Al1 In3 N5 Sc1 [#160]
functional: SevenNet-0 (machine-learned potential)
single-crystal elastic constant C44: 42.32 GPa
Poisson's ratio νH in the Hill approximation: 0.326
vL (polycrystal): 6.019 km/s
transverse acoustic velocity vT in polycrystalline form: 3.056 km/s
Debye temperature from elastic constants: 416.1 K

Co3 Ga1 Se8 V1 [#160]
functional: PET-OMat-S (machine-learned potential)
single-crystal elastic constant C44: 24.95 GPa
Poisson's ratio νH in the Hill approximation: 0.264
vL (polycrystal): 4.193 km/s
transverse acoustic velocity vT in polycrystalline form: 2.373 km/s
Debye temperature from elastic constants: 291.6 K

Co3 Ga2 Mn1 [#164], at p = 1.5 GPa
functional: DFT (PBEsol)
magnetic moment: 0.72 Bohr magnetons per atom

Bi1 Ge2 La1 O6 [#166]
functional: PET-OMat-S (machine-learned potential)
remark: without LO-TO splitting
highest phonon wavenumber at q = 0 (without LO–TO splitting): 649 cm⁻¹

Ge1 Pd1 Ti1 [#189], uniaxial [0001] strain of +1.6%
functional: r2SCAN meta-GGA
a: 6.556 angstrom
unit-cell parameter c: 3.775 angstrom
theoretical density: 8.044 g/cc
mean NN distance: 2.558 angstrom
shortest bond length from Ti to its first coordination sphere: 2.713 angstrom
longest Ti–X distance (X = first-shell neighbor): 3.033 angstrom
experimental value: unstrained Ge1 Pd1 Ti1 (P-62m): a = 6.603, c = 3.7 Å (X-ray diffraction)

Li2SnGeS4 [Cm]
functional: HSE06+BSE
refractive index at λ = 589 nm from the Bethe–Salpeter equation: 3.138

RhC6N6H3 [#162], +1.2% equibiaxial strain in (0001)
functional: HSE06 hybrid DFT
conduction-band effective mass: 2.19 m0

Ag1 S3 Sn1 Tl1 [#63]
functional: HSE06 hybrid DFT
computed band gap Eg: 0.98 eV

Sb3 Sc1 Se4 Te2, 2D sheet, uniaxial strain εyy = +1%, y in-plane and ⊥ shortest lattice vector
functional: HSE06 hybrid DFT
computed band gap Eg: 1.34 eV

As1 P1 Sn1 Zn1 [#24], uniaxial [100] strain of +2.4%
functional: HSE06 hybrid DFT
longest P–X distance (X = first-shell neighbor): 2.539 angstrom
mean transverse normal strain: -0.776 %

Co4Pd3Ni3 [P3m1]
functional: PBEsol+DMFT
maximum long-time d-shell magnetic moment in the paramagnetic phase: 1.448 Bohr magnetons
maximum instantaneous local moment of a d shell: 1.836 Bohr magnetons
effective mass enhancement: 2.967

Au2 Ca1 Ge2 Sc1 [#164]
functional: r²SCAN-L
remark: doubtful: it includes the strain energy of another functional's geometry
E_form: -0.64 eV per atom

LaScO3 [Imma]
functional: MACE-MPA-0 (machine-learned potential)
E_form: -3.67 eV per atom

F6 Mg1 V1 [#139]
functional: DFT (PBEsol)
magnetic moment: 0.12 Bohr magnetons per atom

Co2 Pt7 [#162]
functional: DFT (PBEsol)
theoretical density: 19.23 g/cc
mean NN distance: 2.653 angstrom
a: 4.721 angstrom
unit-cell parameter c: 6.638 angstrom
mean Co-site bond distance (CN = 12): 2.688 angstrom

C2 Mg1 [#136], +1.5% equibiaxial strain in (100)
functional: HSE06 hybrid DFT
unit-cell parameter c: 5.016 angstrom
theoretical density: 2.080 g/cc
mean NN distance: 1.547 angstrom
shortest bond length from C to its first coordination sphere: 1.244 angstrom
longest C–X distance (X = first-shell neighbor): 1.244 angstrom
strain component in the direction normal to (100): -1.643 %
experimental value: unstrained C2 Mg1 (P42/mnm): a = 3.934, c = 5.021 Å (powder, diffraction); unstrained C2 Mg1 (tetragonal, P42/mnm): density 2.1 g/cm³

Cd1 Fe2 O4 [#74], constrained to the MgFe2O4 lattice
functional: PBEsol+DMFT
computed band gap Eg: 3.59 eV
experimental value: Cd1 Fe2 O4 (Fd-3m): band gap 2.3 eV (n-type electrode)

Pt3 S4 Se6 V2 [#156]
functional: rev-vdW-DF2
E_form: -0.53 eV per atom

Co1 Hf1 Si1 [#62], +2% equibiaxial strain in (010)
functional: DFT (PBEsol)
computed band gap Eg: 0.00 eV

filled skutterudite CaFe4Sb12
functional: DFT (PBEsol)
a: 9.065 angstrom
theoretical density: 7.689 g/cc
mean NN distance: 2.569 angstrom
experimental value: a = 9.171 Å (skutterudite)

Al1 Cu1 Ru1 [#74], uniaxial [001] strain of +1%
functional: r2SCAN meta-GGA
magnetic moment: 0.31 Bohr magnetons per atom

Ba2 O9 Sn1 Zr3 [#123]
functional: MACE-MPA-0 (machine-learned potential)
remark: without LO-TO splitting
highest phonon wavenumber at q = 0 (without LO–TO splitting): 747 cm⁻¹

C2 U1 V1 [#62], uniaxial [001] strain of +0.75%
functional: HSE06 hybrid DFT
density of states N(E) averaged over approximately EF ± 0.4 eV: 0.549 states/eV per atom

α-N [#205], uniaxial [110] strain of -2.4%
functional: rev-vdW-DF2
E(ε) − E(0): -0.068 meV atom⁻¹
applied uniaxial stress (σ > 0 for tension): 0.011 GPa

B1 Ga4 P5 [#160]
functional: r²SCAN+D3(BJ)
conduction-band effective mass: 0.24 m0

NbCo6Ni5 [Cmmm]
functional: DFT (PBEsol)
density of states N(E) averaged over approximately EF ± 0.4 eV: 1.487 states/eV per atom
spin polarization near the Fermi level: -59.42 %
largest atomic spin magnetic moment: 1.466 Bohr magnetons

Nb2 Pb1 S6 [#162]
functional: DFT (PBEsol)
lowest zone-center optical phonon frequency (negative if imaginary): -108.7 cm⁻¹

2H-WTe2 [#194], uniaxial [11-20] strain of -0.75%
functional: r²SCAN+rVV10
remark: doubtful
energy at which optical absorption first reaches 10 per micrometre: 1.486 eV

Cr1 Ga1 Mn2 O6 [#146]
functional: DFT-LDA
magnetic moment: 0.47 Bohr magnetons per atom

Li6 Mg2 Sr1 [#71]
functional: HSE03
computed band gap Eg: 0.00 eV

As2 O8 Pb1 Ti1 [#147]
functional: DFT (PBEsol)
median of the energy distribution of optical transitions: 6.210 eV
hole conductivity effective mass (directional harmonic mean): 2.736 m0

AlB2N2Sb [P3m1]
functional: rSCAN
volume: 11.4 Å³ per atom